DFT-LDA predicts that Cu$_2$NI (I$\bar{4}$m2) (8 GPa) has an atomic volume of 17 Å³ per atom.
DFT (PBE) predicts that Se (P3$_1$21) (4 GPa) (remark: doubtful: it includes the strain energy of another functional's geometry) has an enthalpy difference with respect to the P3221 structure of -0.100 meV atom⁻¹.
PW91 gives Nb$_4$CP$_3$ (Pmmm) (5 GPa) a density of electronic states g(E) within roughly 0.2 eV on either side of the Fermi level of 0.556 states/eV per atom.
DFT (PBE) gives MgHfFe2Pt2 (Imm2) (-1% biaxial strain in the (001) plane) an a-axis length of 4.781 Å, a lattice parameter b of 5.325 Å, a unit-cell parameter c of 7.349 Å, a mass density of 12.51 g/cm^3, a mean nearest-neighbour (NN) spacing of 2.605 Å and a smallest first-neighbour distance of platinum of 2.561 Å.
EAM (force field) gives CuPtCoTi (Pmmm) (remark: doubtful: it relaxed to a cell whose proportions differ from the given one's by over 8%) a bulk modulus B$_0$ of 172 GPa.
DFT-LDA gives SnGe$_2$SiO$_8$ (C2/m) (-1.5% isotropic strain within the (001) plane) a m$_e$* of 0.30 m_0.
MACE-MPA-0 (machine-learned potential) gives AlAgC$_2$O$_6$ (R$\bar{3}$) an E$_f$ of -1.7 eV atom⁻¹.
DFT (PBEsol) predicts that SnLi$_8$O$_6$ (P6$_3$cm) has a m$_h$* (harmonic average over directions) of 2.011 m_0, a G$_H$ of 43.15 GPa, a Hill Young's modulus E$_H$ of 108.4 GPa, a single-crystal elastic constant C11 of 126.1 GPa and a single-crystal elastic constant C12 of 55.48 GPa.
DFT-LDA predicts that 2H-WSe$_2$ (P6$_3$/mmc) (+1% uniaxial deformation along [11$\bar{2}$0]) has an atomic volume of 20 Å³ per atom. Experiment gives unstrained WSe2 (P63/mmc) a volume of 20.26 Å³/atom (diffraction).
PET-MAD-S 1.6 (machine-learned potential) gives Zr$_3$HfO$_8$ (P$\bar{4}$m2) (-3% uniaxial deformation along [001]) an atomic volume of 11 Å³ per atom.
revTPSS predicts that Zr$_2$GeSiO$_8$ (Imm2) has an atomic volume of 11 Å³ per atom.
DFT (PBEsol) predicts that CuMgO2 (P4/mmm) has a mass density of 3.525 g/cm^3, a mean nearest-neighbour (NN) spacing of 1.953 Å, an a-axis length of 2.762 Å, a unit-cell parameter c of 7.402 Å and an average nearest-neighbor distance at the 4-coordinate Mg site of 1.953 Å.